First-principles data

At the r2SCAN meta-GGA level, ScTiMo2C4 (space group Pnnm) shows a formation enthalpy of -0.54 eV atom⁻¹.
Measurements on KAgSe (P4/nmm) find a density of 4.84 g/cm³ (PbFCl type, X-ray density, X-ray diffraction). At the r2SCAN+rVV10 level, KAgSe (space group P4/nmm) shows a D_calc of 4.93 g cm⁻³, a ΔE vs. competing phases of 8 meV atom⁻¹ and a cohesive energy per atom of 3.06 eV atom⁻¹.
According to isotropic Eliashberg theory in r2SCAN, TiTaRu2 (space group Fm-3m) has a superconducting critical temperature T_c (isotropic Migdal–Eliashberg, r2SCAN) of 6.7 K.
According to r2SCAN meta-GGA, PdPtAgHg (space group I4/mmm) has a D_calc of 15.13 g cm⁻³, a cohesive energy per atom of 3.38 eV atom⁻¹ and a Fermi-level density of states of 0.338 per eV per atom.
According to at 0 K, the Pockels tensor, Sr6N3Br2F (space group P-3m1) has a largest clamped electro-optic coefficient of 0.00 pm/V, a best-direction ratio of clamped n³r to the dielectric constant along the field of 0.00 pm/V and a maximum clamped electro-optic figure of merit n³r of 0.00 pm/V.
According to r2SCAN+rVV10, NaZr3Te3 (space group P63/m) has a formation enthalpy of -0.77 eV atom⁻¹.
According to AMSET without the carriers' screening of phonons (r2SCAN's bands fitted to HSE06's, with spin-orbit coupling), SrAgSb (space group P63/mmc) (temperature: 600, bands: hse06, carriers: electrons, doping: 19) has a μ_n at 600 K from AMSET of 48 cm² V⁻¹ s⁻¹, an electron mobility μ_e at 600 K along the second-highest-mobility axis (AMSET) of 67 cm² V⁻¹ s⁻¹, a POP share of the total electron scattering rate at 600 K (pure crystal) of 93 %, a Fröhlich scattering rate for electrons in the pristine material at 600 K of 113.0 per ps, an AMSET carrier mobility at an n-type doping level of 10¹⁹ cm⁻³ and T = 600 K of 45 cm² V⁻¹ s⁻¹ and an AMSET n-type conductivity at 600 K for n = 10¹⁹ cm⁻³ of 74 S/cm.
At the r2SCAN+rVV10, at 0 K, by one route level, CaHAsO4·2H2O (space group Cc) shows a P_s of 26.7 μC cm⁻².
Measurements on Ag2CdGeS4 (Pna21) find a band gap of 2.32 eV (UV/vis/NIR diffuse reflectance). At the HSE06 hybrid DFT level, wurtz-stannite Ag2CdGeS4 shows a theoretical electronic band gap of 1.76 eV.
At the r2SCAN meta-GGA level, Ca2PdAs (space group Fm-3m) shows an atomic volume of 22.1 Å³/atom.
At the r2SCAN+rVV10 level, RbPbSnH (space group P3m1) shows a magnetic moment of 0.00 μ_B/atom.
At the r2SCAN meta-GGA level, SrPtGe3 (space group I4mm) shows a magnetic moment of 0.00 μ_B/atom.
At the r2SCAN meta-GGA level, Li3AuSe2 (space group Ibam) shows an average electron effective mass of 0.46 m_e.
At the r2SCAN+rVV10 level, KNa4I4Cl (space group I4/m) shows a magnetic moment of 0.00 μ_B/atom.
According to r2SCAN+rVV10, Cs6CdTe4 (space group P63mc) has an atomic volume of 49.0 Å³/atom.
According to r2SCAN meta-GGA, B2 SmZn has a D_calc of 7.56 g cm⁻³, a ΔE vs. competing phases of -19 meV atom⁻¹ and a Fermi-level density of states of 1.14 per eV per atom.
At the DFT-LDA level, CsSnF3 (space group R3m) shows a magnetic moment of 0.00 μ_B/atom.
At the r2SCAN meta-GGA level, BaPd (space group Cmcm) shows an atomic volume of 30.6 Å³/atom.
According to r2SCAN meta-GGA, CsSb3O4I2 (space group P1) has a magnetic moment of 0.00 μ_B/atom.
According to DFT (PBEsol), LaCu2Al3 (space group P6/mmm) has an atomic volume of 17.3 Å³/atom.
According to HSE06 hybrid DFT, BaSnSbH (space group R3m) has an atomic volume of 28.1 Å³/atom.
According to r2SCAN+rVV10, NaNbO2 (space group P63/mmc) has a D_calc of 5.69 g cm⁻³ and a cohesive energy per atom of 5.92 eV atom⁻¹.
At the r2SCAN+rVV10 level, Ag2IF·H2O (space group P21) shows a static k value of 8.7.
At the DFT (PBEsol) level, Na2NbVO6 (space group R3) shows an electronic contribution to the dielectric constant of 4.43, a lowest zone-centre optical mode frequency of 175 cm-1, a highest zone-centre vibrational frequency including the LO shift of 823 cm-1, a Δn(0) of 2.34 and a lowest polar transverse optical phonon frequency ω_TO of 175 cm-1.